Task: estimate the SevenNet-l3i5+D3(BJ) (machine-learned potential) result for Br2 Lu1 O2 Sc1 (space group #99).
Answer: shear modulus (Hill average) 24.37 GPa, Young's modulus (Hill average) 61.95 GPa, elastic constant C11 155.2 GPa, elastic constant C12 44.05 GPa, elastic constant C13 17.03 GPa and elastic constant C33 38.51 GPa

Task: estimate the PBEsol result for Co2 Ni1 Pt1 Si4 (space group #6).
Answer: shortest distance from Si to its first shell of neighbours 2.223 Å and longest distance from Si to its first shell of neighbours 2.698 Å

Task: estimate the PBE result for MgZn2-type ScRe2.
Answer: density of states within about 0.4 eV of the Fermi level 0.707 states/eV per atom

Q: What does PBE give for Hf1 Si8 Ti1 Zr2 (space group #8) (under +4.5% shear between [001] and [010])?
A: The density of states within about 0.4 eV of the Fermi level is 0.272 states/eV per atom, the energy relative to the unstrained cell is 11.15 meV/atom and the shear stress is 4.910 GPa.

Task: estimate the PBE result for LiCoF4 (space group P21/c) (-2% uniaxial strain along [100]) (remark: not the ground state).
Answer: lattice constant a 5.395 Å, lattice constant b 4.816 Å, lattice constant c 5.592 Å, density 3.534 g/cm³, mean distance to the nearest neighbour 1.916 Å and shortest distance from Li to its first shell of neighbours 1.995 Å
As measured, LiCoF4 (P21/c) has a = 5.435, b = 4.653, c = 5.539 Å (170 K, neutron powder diffraction, on the paper's own axes).

Q: What does PBE give for Li2 Mg1 (space group #227)?
A: The density of states within about 0.2 eV of the Fermi level is 0.536 states/eV per atom.

Q: What does PET-OMat-S (machine-learned potential) give for Be12 Zr1 (space group #139)?
A: The formation energy is -0.19 eV per atom.

Q: What does PBE give for Co1 Cr1 Ge2 (space group #4) ([001] axis strained uniaxially by -1%)?
A: The magnetic moment is 0.22 μB per atom.